Mg$_{3}$CdZn$_{2}$O$_{6}$ in P3m1; r²SCAN; calculated largest gap near E$_{F}$: 1.458 eV; calculated occupied-unoccupied gap: 1.458 eV
ordered Ga$_{0.25}$Al$_{0.75}$N in P-43m; r²SCAN; calculated largest gap near E$_{F}$: 3.993 eV; calculated occupied-unoccupied gap: 3.993 eV [expt.: Ga0.25Al0.75N (alloy, wurtzite, P63mc): band gap = 5.25 eV (film, 300 K, deep-UV photoluminescence)]